Computed values

Q: What does DFT-r2SCAN give for PdMgY (space group P-62m)?
A: The formation energy from the elements is -0.69 eV per atom.

Task: estimate the DFT-r2SCAN result for Al2Ni5Fe (space group P4/mmm).
Answer: formation energy from the elements -0.38 eV per atom

Q: What does r2SCAN+rVV10 give for IrIn7Hg16Ag8Se32 (space group P1)?
A: The formation energy from the elements is -0.30 eV per atom.

Task: estimate the DFT-r2SCAN result for U5O4S5 (space group I4/mmm).
Answer: formation energy from the elements -2.71 eV per atom

Q: What does DFT-r2SCAN give for TaAlSrO5 (space group C2/c)?
A: The formation energy from the elements is -3.32 eV per atom.

Task: estimate the DFT-r2SCAN result for TcNa3N3 (space group P2_1/c).
Answer: formation energy from the elements -0.39 eV per atom

Task: estimate the r2SCAN+U+rVV10 result for layered perovskite MgRb2F4 (no spin).
Answer: formation energy from the elements -3.40 eV per atom

Q: What does DFT-r2SCAN give for tungsten phosphide (space group P-6m2)?
A: The formation energy from the elements is -0.43 eV per atom.

Task: estimate the r2SCAN+U result for TaTi2O6 (space group C2/m).
Answer: formation energy from the elements -3.21 eV per atom

Task: estimate the r2SCAN+rVV10 result for In2SnTe (space group R3m).
Answer: formation energy from the elements -0.16 eV per atom

Q: What does DFT-r2SCAN give for MoW4 (space group I4/m)?
A: The formation energy from the elements is 0.00 eV per atom.

Q: What does DFT-r2SCAN give for titanite-type AlCaSiO4F?
A: The formation energy from the elements is -3.44 eV per atom.
When it is measured, the formation enthalpy is -2728 kJ/mol, or -3.534 eV/atom (298.15 K, thermodynamic retrieval using the calorimetric entropy).

Q: What does DFT-r2SCAN give for Nb36Ga17C18P (space group P-6m2)?
A: The formation energy from the elements is -0.61 eV per atom.

Q: What does r2SCAN+rVV10 give for rutile magnesium fluoride?
A: The formation energy from the elements is -3.87 eV per atom.
In experiments on it, the formation enthalpy is -1123.4 kJ/mol (298 K).

Q: What does DFT-r2SCAN give for Ga2Ni6Sm3 (space group Im-3m)?
A: The formation energy from the elements is -0.48 eV per atom.

Task: estimate the DFT-r2SCAN result for TbCoC (space group P42/mmc).
Answer: formation energy from the elements -0.38 eV per atom

Task: estimate the DFT-r2SCAN result for La4Pt2Bi (space group Cmcm).
Answer: formation energy from the elements -1.10 eV per atom

Q: What does r2SCAN+rVV10 give for In2V2O7 (space group C2/m)?
A: The formation energy from the elements is -2.30 eV per atom.

Q: What does DFT-r2SCAN give for aluminum niobate (space group I4_1md)?
A: The formation energy from the elements is -3.03 eV per atom.

Q: What does DFT-r2SCAN give for PmAg3Te3 (space group R-3)?
A: The formation energy from the elements is -0.69 eV per atom.

Task: estimate the r2SCAN+U result for NiZn2TeO6 (space group C2/c).
Answer: formation energy from the elements -1.42 eV per atom

Task: estimate the DFT-r2SCAN result for BiCuS (space group Pnma).
Answer: formation energy from the elements -0.17 eV per atom

Task: estimate the r2SCAN+rVV10 result for Hf4BN3 (space group R-3m).
Answer: formation energy from the elements -1.66 eV per atom

Task: estimate the HSEsol result for Al32Ge16Te15Se (space group P-4).
Answer: formation energy from the elements -0.27 eV per atom

Task: estimate the r2SCAN+rVV10 result for Rb2AgVS4 (space group Fddd).
Answer: formation energy from the elements -1.13 eV per atom

Q: What does DFT-r2SCAN give for FeSr2N2 (space group P-1)?
A: The formation energy from the elements is -0.74 eV per atom.

Q: What does r2SCAN+rVV10 give for SmCo4Sn6 (space group I-42m)?
A: The formation energy from the elements is -0.18 eV per atom.

Q: What does DFT-r2SCAN give for Al12FeMn (space group Amm2)?
A: The formation energy from the elements is -0.12 eV per atom.

Task: estimate the DFT-r2SCAN result for AlRuTi2 (space group P4/mmm).
Answer: formation energy from the elements -0.55 eV per atom

Task: estimate the DFT-r2SCAN result for TbCu4Ag (space group F-43m).
Answer: formation energy from the elements -0.24 eV per atom

Task: estimate the DFT-r2SCAN result for Al3Ga (space group Pm-3m).
Answer: formation energy from the elements 0.06 eV per atom

Q: What does r2SCANh give for Zn3HgS4 (space group Pmn2_1)?
A: The formation energy from the elements is -0.82 eV per atom.